crystal  symmetry  case  method  remark  result  observed
ZrNBr  -  two-dimensional (2D) nanosheet  HSE  -  calculated smallest direct gap 3.148 eV  -
TaNbPb2S4  P-6m2  1 + 1 superlattice  GGA-PBEsol  -  density of states within about 0.4 eV of the Fermi level 0.328 states/eV per atom  -
tetragonal ordered Zr0.5Ti0.5N  P4/nmm, #129  4 + 4 superlattice  GGA-PBE  -  volume 11 Å³ per atom  -
CoCuAl  P3m1  -  LDA  doubtful: it includes the strain energy of another functional's geometry  energy of formation 0.0 eV per atom  -
PtPdTe2Se2  P2/m  1 + 1 superlattice  r²SCAN  -  density of states within about 0.4 eV of the Fermi level 0.381 states/eV per atom  -
BiSbSe2Te  -  two-dimensional (2D) nanosheet, two layers, parallel, Se over Se  PBE+D3(BJ)  -  calculated smallest direct gap 0.932 eV  -
Y2Te2Se  -  two-dimensional (2D) nanosheet, two layers, parallel, Te over Y  r2SCAN+D3(BJ)-ATM  -  electron affinity 4.9 eV  -
tetragonal Mg2RbAgF6  P4/mmm, #123  2 + 2 superlattice  GGA-PBE  -  volume 13 Å³ per atom  -
trigonal CoNiCu  P3m1, #156  -  GGA-PBEsol  -  net moment 0.7 μB per atom  -
monoclinic HfZrSe2Te2  Cm, #8  1 + 1 superlattice  LDA  -  volume 26 Å³ per atom  -
orthorhombic BaCaZr2O6  Amm2, #38  -  GGA-PBEsol  -  energy of formation -3.3 eV per atom  -
trigonal Pd2Ni2SeSTe2  P3m1, #156  1 + 1 superlattice  rSCAN  doubtful: it includes the strain energy of another functional's geometry  energy of formation -0.2 eV per atom  -
monoclinic PtRuNi2Si2Ge2  Pm, #6  1 + 1 superlattice  GGA-PBE  -  mean distance from Si to its 8 nearest neighbours 2.550 Å; mean distance from Ge to its 8 nearest neighbours 2.553 Å  -
Bi2Te3  -  two-dimensional (2D) nanosheet, two layers, parallel, Te over Bi  RPBE+D3  -  calculated smallest direct gap 0.843 eV  -
Pd2NiPtGe4  Pm  1 + 1 superlattice  GGA-PBEsol  -  mean distance from Ni to its 6 nearest neighbours 2.469 Å; mean distance from Pt to its 6 nearest neighbours 2.534 Å  -
hexagonal MoTaSe2S2  P-6m2, #187  2 + 2 superlattice  PBE+D3(BJ)  -  volume 19 Å³ per atom  -
orthorhombic Al3PAs2  Imm2, #44  -  MACE-MPA-0 (machine-learned potential)  -  energy of formation -0.5 eV per atom  -
WSeTe  -  two-dimensional (2D) nanosheet  PET-OMat-S+D3(BJ) (machine-learned potential)  -  energy of formation -0.2 eV per atom  -
ordered InSe0.5S0.5  -  two-dimensional (2D) nanosheet  PBE+D2  doubtful  electron affinity 4.6 eV  -
tetragonal Hf2ZrTiO8  P-4m2, #115  2 + 2 superlattice  GGA-PBE  doubtful  hole mass (harmonic mean over directions) 1.864 m_e  -
wurtzite GaAs  -  -  GGA-PBE  -  volume 24 Å³ per atom  GaAs (F-43m): volume = 22.59 Å³/atom (diffraction)
orthorhombic CsSnIClBr  Pmmm, #47  3 + 3 superlattice  r²SCAN  -  lattice constant a 5.842 Å; lattice constant b 5.879 Å  -
orthorhombic ordered ZnS0.5Se0.5  Pmc21, #26  -  GGA-PBE  -  volume 22 Å³ per atom  -
Al3Ga3P2As2Sb2  Pm  1 + 1 superlattice  GGA-PBEsol  -  hole mass (harmonic mean over directions) 0.182 m_e  -